First-principles data

Measurements on CaGaSiH (P3m1) find a = 4.091, c = 4.763 Å (diffraction). Calculations on CaGaSiH in P3m1 with PBEsol yield a density of 3.507 g/cm³, a mean distance to the nearest neighbour of 2.066 Å, a lattice constant a of 4.054 Å, a lattice constant c of 4.621 Å and a mean distance from the Ca site to its 3 nearest neighbours of 2.358 Å.
Calculations on titanium dibromide in Fm-3m with revPBE yield a largest spin moment on one atom of 1.496 μB.
Calculations on Cu2MoRu in P4/mmm with PBE yield a volume of 13.5 Å³/atom.
With PET-OMAD-S (machine-learned potential), we obtain for Ca$_{2}$MgC$_{3}$N$_{6}$ in C2/m a volume of 13.0 Å³/atom.